Computed values

compound, symmetry, case, method, remark, result, observed
Cs5GeAs3, "Pnma, no. 62", at T = 300 K, r2SCAN+rVV10, -, κ_ph 0.31 W m-1 K-1; isotope-pure lattice thermal conductivity (LTC) 0.31 W m-1 K-1; κ_L at 100 nm grain size 0.28 W m-1 K-1; thermal diffusivity due to phonons 0.29 mm²/s; ρc_v 1.05 MJ/(m³ K); heat-capacity-weighted mean anharmonic linewidth relative to frequency (%) 5.1, -
B2S2O9, C2, at 600 K, r2SCAN+rVV10, -, a-axis phonon thermal conductivity κ_ph 7.9 W m-1 K-1, -
Ca2BN2F, "Pnma, no. 62", at T = 600 K, r2SCAN meta-GGA, -, a-axis phonon thermal conductivity κ_ph 2.1 W m-1 K-1; κ_ph ∥ b 3.3 W m-1 K-1; lattice thermal conductivity along the c axis 1.5 W m-1 K-1, -
Tb3WO6(BO3), P63, at 600 K, r2SCAN meta-GGA, -, a-axis phonon thermal conductivity κ_ph 1.6 W m-1 K-1; κ_ph ∥ b 1.6 W m-1 K-1; lattice thermal conductivity along the c axis 2.1 W m-1 K-1, -
VO2, C2/c, at 600 K, r2SCAN+U, -, κ_ph 7.0 W m-1 K-1; isotope-pure lattice thermal conductivity (LTC) 7.0 W m-1 K-1; κ_L at 100 nm grain size 5.5 W m-1 K-1; thermal diffusivity due to phonons 2.2 mm²/s; ρc_v 3.15 MJ/(m³ K); heat-capacity-weighted mean anharmonic linewidth relative to frequency (%) 2.3, -
PtSi3P2, "P1, no. 1", at T = 600 K, r2SCAN meta-GGA, -, a-axis phonon thermal conductivity κ_ph 12 W m-1 K-1; κ_ph ∥ b 13 W m-1 K-1; lattice thermal conductivity along the c axis 12 W m-1 K-1, -
Ag3VSeS3, R3m, at 300 K, r2SCAN+rVV10, -, κ_ph 1.2 W m-1 K-1; isotope-pure lattice thermal conductivity (LTC) 1.2 W m-1 K-1; κ_L at 100 nm grain size 0.82 W m-1 K-1; thermal diffusivity due to phonons 0.86 mm²/s; ρc_v 1.44 MJ/(m³ K); heat-capacity-weighted mean anharmonic linewidth relative to frequency (%) 5.4, -
Cu2MgSiSeS3, "Cm, no. 8", at T = 600 K, r2SCAN meta-GGA, -, κ_ph 2.5 W m-1 K-1; isotope-pure lattice thermal conductivity (LTC) 2.5 W m-1 K-1; κ_L at 100 nm grain size 1.5 W m-1 K-1; thermal diffusivity due to phonons 1.2 mm²/s; ρc_v 2.07 MJ/(m³ K); heat-capacity-weighted mean anharmonic linewidth relative to frequency (%) 6.6, -
germanium (Ge), "P43212, no. 96", at T = 300 K, r2SCAN meta-GGA, -, κ_ph 18 W m-1 K-1; isotope-pure lattice thermal conductivity (LTC) 18 W m-1 K-1; κ_L at 100 nm grain size 5.4 W m-1 K-1; thermal diffusivity due to phonons 9.5 mm²/s; ρc_v 1.85 MJ/(m³ K); heat-capacity-weighted mean anharmonic linewidth relative to frequency (%) 0.58, "Ge (diamond, Fd-3m): thermal conductivity 59.9 W/(m K) (300 K)"
Ge3Si2O(PO4)6, "P-31c, no. 163", at T = 600 K, r2SCAN meta-GGA, -, a-axis phonon thermal conductivity κ_ph 1.8 W m-1 K-1; κ_ph ∥ b 1.8 W m-1 K-1; lattice thermal conductivity along the c axis 1.9 W m-1 K-1, -
MgMn2Te4, Fd-3m, at 300 K, r2SCAN+rVV10, "metallic, and in good metals electrons carry most of the heat; the lattice part leaves out scattering by electrons, so may be too high", κ_ph 2.8 W m-1 K-1; isotope-pure lattice thermal conductivity (LTC) 2.8 W m-1 K-1; κ_L at 100 nm grain size 1.8 W m-1 K-1; thermal diffusivity due to phonons 2.0 mm²/s; ρc_v 1.39 MJ/(m³ K); heat-capacity-weighted mean anharmonic linewidth relative to frequency (%) 1.9, -
hexagonal tungsten disilicide, "P6222, no. 180", at T = 300 K, r2SCAN meta-GGA, -, κ_ph 14 W m-1 K-1; isotope-pure lattice thermal conductivity (LTC) 15 W m-1 K-1; κ_L at 100 nm grain size 8.2 W m-1 K-1; thermal diffusivity due to phonons 5.4 mm²/s; ρc_v 2.65 MJ/(m³ K); heat-capacity-weighted mean anharmonic linewidth relative to frequency (%) 0.72, WSi2 (I4/mmm): thermal conductivity 46.6 W/(m K) (293 K)
Ba2RuO2Se2, "C2/m, no. 12", at T = 600 K, r2SCAN meta-GGA, -, a-axis phonon thermal conductivity κ_ph 2.6 W m-1 K-1; κ_ph ∥ b 2.8 W m-1 K-1; lattice thermal conductivity along the c axis 1.5 W m-1 K-1, -
Sr3Mg2Cu2As4, "P-3m1, no. 164", at T = 300 K, r2SCAN meta-GGA, -, a-axis phonon thermal conductivity κ_ph 4.4 W m-1 K-1; κ_ph ∥ b 4.4 W m-1 K-1; lattice thermal conductivity along the c axis 3.2 W m-1 K-1, -
Y6CrSi2S14, "P1, no. 1", at T = 600 K, r2SCAN meta-GGA, -, a-axis phonon thermal conductivity κ_ph 1.0 W m-1 K-1; κ_ph ∥ b 0.98 W m-1 K-1; lattice thermal conductivity along the c axis 0.95 W m-1 K-1, -
TiVF6, "R-3, no. 148", at T = 300 K, r2SCAN+U, -, κ_ph 6.4 W m-1 K-1; isotope-pure lattice thermal conductivity (LTC) 6.4 W m-1 K-1; κ_L at 100 nm grain size 5.5 W m-1 K-1; thermal diffusivity due to phonons 2.6 mm²/s; ρc_v 2.47 MJ/(m³ K); heat-capacity-weighted mean anharmonic linewidth relative to frequency (%) 2.1, -
MgVO2, "Fd-3m, no. 227", at T = 300 K, r2SCAN+U, -, κ_ph 33 W m-1 K-1; isotope-pure lattice thermal conductivity (LTC) 34 W m-1 K-1; κ_L at 100 nm grain size 14 W m-1 K-1; thermal diffusivity due to phonons 10 mm²/s; ρc_v 3.26 MJ/(m³ K); heat-capacity-weighted mean anharmonic linewidth relative to frequency (%) 0.56, -
SbSiTe3, "R-3, no. 148", at T = 300 K, r2SCAN+rVV10, -, κ_ph 2.0 W m-1 K-1; isotope-pure lattice thermal conductivity (LTC) 2.0 W m-1 K-1; κ_L at 100 nm grain size 1.4 W m-1 K-1; thermal diffusivity due to phonons 1.7 mm²/s; ρc_v 1.21 MJ/(m³ K); heat-capacity-weighted mean anharmonic linewidth relative to frequency (%) 1.6, "thermal conductivity 1 W/(m K) (polycrystal, 310 K, less the electrons' part)"
SrCu2O3, "Cmmm, no. 65", at T = 600 K, r2SCAN meta-GGA, -, κ_ph 4.0 W m-1 K-1; isotope-pure lattice thermal conductivity (LTC) 4.0 W m-1 K-1; κ_L at 100 nm grain size 3.2 W m-1 K-1; thermal diffusivity due to phonons 1.3 mm²/s; ρc_v 2.99 MJ/(m³ K); heat-capacity-weighted mean anharmonic linewidth relative to frequency (%) 5.6, -
alpha-PbO2-type stannic oxide, "Pbcn, no. 60", at T = 600 K, r2SCAN meta-GGA, -, a-axis phonon thermal conductivity κ_ph 12 W m-1 K-1; κ_ph ∥ b 11 W m-1 K-1; lattice thermal conductivity along the c axis 14 W m-1 K-1, -
BaSrGaGeN, "P21/m, no. 11", at T = 300 K, r2SCAN+rVV10, -, κ_ph 3.2 W m-1 K-1; isotope-pure lattice thermal conductivity (LTC) 3.2 W m-1 K-1; κ_L at 100 nm grain size 2.2 W m-1 K-1; thermal diffusivity due to phonons 2.0 mm²/s; ρc_v 1.55 MJ/(m³ K); heat-capacity-weighted mean anharmonic linewidth relative to frequency (%) 2.0, -
As2P, "C2/m, no. 12", at T = 300 K, r2SCAN+rVV10, -, a-axis phonon thermal conductivity κ_ph 2.9 W m-1 K-1; κ_ph ∥ b 29 W m-1 K-1; lattice thermal conductivity along the c axis 3.7 W m-1 K-1, -
Al2S3, R-3c, at 600 K, r2SCAN meta-GGA, -, a-axis phonon thermal conductivity κ_ph 4.7 W m-1 K-1; κ_ph ∥ b 4.7 W m-1 K-1; lattice thermal conductivity along the c axis 6.2 W m-1 K-1, -
CASN (CaAlSiN3), "P21, no. 4", at T = 300 K, r2SCAN meta-GGA, -, a-axis phonon thermal conductivity κ_ph 20 W m-1 K-1; κ_ph ∥ b 24 W m-1 K-1; lattice thermal conductivity along the c axis 21 W m-1 K-1, -
RbZn4P3, "P4/mmm, no. 123", at T = 300 K, r2SCAN meta-GGA, -, a-axis phonon thermal conductivity κ_ph 2.6 W m-1 K-1; κ_ph ∥ b 2.6 W m-1 K-1; lattice thermal conductivity along the c axis 0.92 W m-1 K-1, -
Mn2CrVSe6, "R3, no. 146", at T = 600 K, r2SCAN meta-GGA, "metallic, and in good metals electrons carry most of the heat; the lattice part leaves out scattering by electrons, so may be too high", a-axis phonon thermal conductivity κ_ph 2.2 W m-1 K-1; κ_ph ∥ b 2.2 W m-1 K-1; lattice thermal conductivity along the c axis 2.9 W m-1 K-1, -
NiTeO4, P21/c, at 300 K, r2SCAN+U, -, κ_ph 20 W m-1 K-1; isotope-pure lattice thermal conductivity (LTC) 20 W m-1 K-1; κ_L at 100 nm grain size 12 W m-1 K-1; thermal diffusivity due to phonons 7.1 mm²/s; ρc_v 2.76 MJ/(m³ K); heat-capacity-weighted mean anharmonic linewidth relative to frequency (%) 0.91, -
ordered W0.25Mo0.75Se2, "P-6m2, no. 187", at T = 600 K, r2SCAN+rVV10, -, a-axis phonon thermal conductivity κ_ph 24 W m-1 K-1; κ_ph ∥ b 24 W m-1 K-1; lattice thermal conductivity along the c axis 0.77 W m-1 K-1, -
SrSnV2O8, "C2/c, no. 15", at T = 300 K, r2SCAN meta-GGA, -, a-axis phonon thermal conductivity κ_ph 1.5 W m-1 K-1; κ_ph ∥ b 2.3 W m-1 K-1; lattice thermal conductivity along the c axis 1.5 W m-1 K-1, -
samarium(III) arsenate (SmAsO4), "I41/a, no. 88", at T = 600 K, r2SCAN meta-GGA, -, κ_ph 4.5 W m-1 K-1; isotope-pure lattice thermal conductivity (LTC) 4.5 W m-1 K-1; κ_L at 100 nm grain size 3.5 W m-1 K-1; thermal diffusivity due to phonons 1.5 mm²/s; ρc_v 3.07 MJ/(m³ K); heat-capacity-weighted mean anharmonic linewidth relative to frequency (%) 2.5, -
Ca3Si2O7, P21/c, at 600 K, r2SCAN meta-GGA, -, κ_ph 1.3 W m-1 K-1; isotope-pure lattice thermal conductivity (LTC) 1.3 W m-1 K-1; κ_L at 100 nm grain size 1.3 W m-1 K-1; thermal diffusivity due to phonons 0.47 mm²/s; ρc_v 2.76 MJ/(m³ K); heat-capacity-weighted mean anharmonic linewidth relative to frequency (%) 7.9, -
Cu2SnSe2S, Cmc21, at 300 K, r2SCAN meta-GGA, -, κ_ph 5.6 W m-1 K-1; isotope-pure lattice thermal conductivity (LTC) 5.6 W m-1 K-1; κ_L at 100 nm grain size 2.2 W m-1 K-1; thermal diffusivity due to phonons 3.1 mm²/s; ρc_v 1.77 MJ/(m³ K); heat-capacity-weighted mean anharmonic linewidth relative to frequency (%) 3.5, -